DFT results

cubic Laves phase TiCo2 by r2SCAN => atomic volume 12.5 Å³/atom; vs experiment: volume = 12.55 Å³/atom (diffraction)
ScTiSbO6 in P321 by r²SCAN+rVV10 => formation energy from the elements -2.82 eV/atom
NaCaAs in #129 by HSE06 => computed E_gap 1.55 eV
Sc3CoAs2 in #62, (100) surface, NM calculation by r2SCAN => surface formation energy 1.37 J/m2
K2Hg3Sn2 in #166, (01-15) surface by r²SCAN+rVV10 => work function φ 3.09 eV
Mg4CoFe10O20 in #88 by HSE06 => largest site-resolved magnetic moment 4.06 μ_B, net magnetization 0.00 T, E(lowest non-FM order) − E(FM) -15 meV per magnetic atom
Sn2GeAs4 in #82 by r²SCAN+rVV10 => net spin moment 0.00 μB/atom
Y2FeNi9 in #71 by r2SCAN => largest site-resolved magnetic moment 2.96 μ_B, net magnetization 0.44 T, magnitude of the spin polarization at the Fermi level 53 %, E(lowest non-FM order) − E(FM) 29 meV per magnetic atom